formula	space group	system	method	remark	calculated energy gap [eV]	observed
RuPt3Ni4Si8	Pm	-	DFT-PBEsol	-	0.00	-
PdNi	R-3m, No. 166	uniaxially strained by -0.5% along [11-20]	WC	-	0.00	-
ordered CuIn<sub>0.25</sub>Ga<sub>0.75</sub>O<sub>2</sub>	P-3m1, No. 164	-	optB88-vdW	-	0.66	-
HgMnS<sub>2</sub>	Cm, No. 8	-	DFT-PBE	-	0.57	-
tungsten disulphide (WS<sub>2</sub>)	P6<sub>3</sub>/mmc, No. 194	(0001) biaxial strain, ε = +3%	PBE+D3(BJ)	-	0.67	unstrained WS2 (2H, P63/mmc): band gap 1.35 eV (bulk)
alpha-gallia	-	-	GLLB-SC	-	4.87	band gap 5.1 eV (α, corundum)
InGa<sub>2</sub>P<sub>3</sub>	Imm2, No. 44	at a pressure of 8 GPa	TPSS	-	1.37	-
3R-MoSSe	R3m	+2% biaxial strain in the (0001) plane	GW (G0W0@PBE)	-	0.95	MoSSe (P3m1): optical gap 1.78 eV (film, 1 layer, 0 K, photoluminescence of the neutral exciton)
indium(III) phosphide (InP)	P6<sub>3</sub>mc, No. 186	lattice fixed to that of InAs	DFT-HSE06	-	0.74	InP (P63mc): band gap 1.42 eV (nanostructure, 300 K, photoluminescence)
wurtzite GaAs	P63mc	-	GW (G0W0@PBE)	-	1.28	GaAs (phase not stated): band gap 1.42 eV (crystalline material)
CdMgSSe	P3m1	-	GW (G0W0@PBE)	-	2.54	-
elpasolite Cs2LiYCl6	Fm-3m	-	RPBE	-	5.07	band gap 7.5 eV (estimate from optical spectroscopy)
Ga<sub>6</sub>AsSb<sub>5</sub>	Cm, No. 8	-	WC	-	0.00	-
In4P3As	Cm	-	HSE06@PBE	-	1.02	-
CuAu-ordered In<sub>0.5</sub>Ga<sub>0.5</sub>P	P-4m2, No. 115	-	PBE0	-	2.69	In0.5Ga0.5P (phase not stated): band gap 1.8 eV
HfTi3O8	P2/m	-1.5% biaxial strain in the (100) plane, other dimensions held	r2SCAN+rVV10	-	2.50	-
ordered In<sub>0.25</sub>Al<sub>0.75</sub>N	P3m1, No. 156	-	GW (G0W0@PBE)	-	2.40	-
ordered Y<sub>3</sub>Sc<sub>0.5</sub>In<sub>0.5</sub>N<sub>4</sub>	R-3m, No. 166	-	DFT-PBE	-	0.44	-
ZrMoGeSi3	Amm2	on the lattice of WMoGeSi3	DFT (LDA)	-	0.00	-
rutile GeO2	P42/mnm	+2% uniaxial strain along [001], other dimensions held	HSE06@PBE	-	3.07	unstrained GeO2 (rutile, P42/mnm): band gap 4.68 eV (10 K, optical absorption)
BiGe<sub>2</sub>GaSe<sub>5</sub>	P3m1, No. 156	-	vdW-DF-cx	-	0.18	-
AlBNP	P-6m2, No. 187	-	PBE0@PBE	-	0.98	-
monoclinic tungstic oxide	P2<sub>1</sub>/c, No. 14	-	HSE06@PBE	-	2.79	band gap 2.6 eV (bulk)
dyscrasite (Ag<sub>3</sub>Sb)	Pmm2, No. 25	under +4.5% shear between [001] and [010]	DFT (LDA)	-	0.00	unstrained Ag3Sb (phase not stated): band gap 0 eV (metallic, no gap)
La<sub>2</sub>ScLuO<sub>6</sub>	P3m1, No. 156	lattice fixed to that of La<sub>2</sub>YLuO<sub>6</sub>	DFT (LDA)	-	3.32	-
Sn3Se4S2	-	sheet, -1% uniaxial strain in its plane, at right angles to a shortest lattice vector	HSE06@PBE	-	1.67	-
CoAsO<sub>3</sub>	R3c, No. 161	(0001) biaxial strain, ε = +2%	DFT-PBEsol	doubtful: the gap is so narrow that the bands may be crossed or inverted	0.09	-
SnReSe<sub>4</sub>	P-6m2, No. 187	lattice fixed to that of SnReS<sub>4</sub>	DFT-PBEsol	-	0.00	-
germanium monoselenide (GeSe)	-	2D sheet, biaxial in-plane strain ε = +1.5%	RPBE	-	1.04	-
ordered NiSi<sub>0.25</sub>Ge<sub>0.75</sub>	Pm, No. 6	(100) biaxial strain, ε = -1.6%	DFT-PBEsol	-	0.00	-
ordered Ta<sub>0.5</sub>Nb<sub>0.5</sub>N	Pmm2, No. 25	-	LDA (VWN)	-	0.00	-
layered perovskite LiLaTiO<sub>4</sub>	-	(001) biaxial strain, ε = -1.5%	DFT-HSE06	-	3.92	-